DFT results

| Formula | Symmetry | Case | Functional | Remark | Electron work function [eV] | experimental value |
|---|---|---|---|---|---|---|
| hexagonal MoN4Nb2Ti(11-20) slab | P-6m2, No. 187 | 5.8 Å film | DFT-PBE | - | 3.66 | - |
| tetragonal Al2NbNi(100) slab | I-4m2, No. 119 | 9.4 Å film | DFT (r2SCAN) | - | 4.21 | - |
| SZr | - | (10-10)-oriented slab, about 12 Å thick | hybrid DFT (HSE06) | doubtful: this k-mesh is coarse for a metal | 3.53 | - |
| FeCu | P4/mmm | (110) surface, 8.7 Å film | DFT-PBEsol | - | 4.56 | - |
| tetragonal IrRh2Sn(100) slab | I4/mmm, No. 139 | 5.9 Å film | DFT (r2SCAN) | - | 4.87 | - |
| trigonal CHfW(11-20) slab | P3m1, No. 156 | 4.6 Å film | DFT-PBEsol | - | 3.58 | - |
| orthorhombic ordered Zr0.5Ti0.5Si(010) slab | Pmc2_1, No. 26 | 15.4 Å film | DFT (LDA) | - | 3.62 | - |
| monoclinic Ge2Sb2Te5(010) slab | Cm, No. 8 | 9.0 Å film | PBE+rVV10L | - | 4.61 | Ge2Sb2Te5 (metastable rock salt, Fm-3m): work function 5.1 eV (film, (111) face, laser photoemission) |
| trigonal S2V | P-3m1, No. 164 | 2D sheet, 1 layer | DFT-PBE | - | 5.46 | - |
| Al2CS | R-3m | (11-20) surface, 8.0 Å film | DFT-PBEsol | - | 4.81 | - |
| monoclinic AgSe(010) slab | C2/c, No. 15 | 6.2 Å film | DFT-PBE | - | 4.83 | - |
| rhombohedral Ga2Li3(0001) slab | R-3m, No. 166 | 13.8 Å film | DFT-PBE | - | 4.23 | - |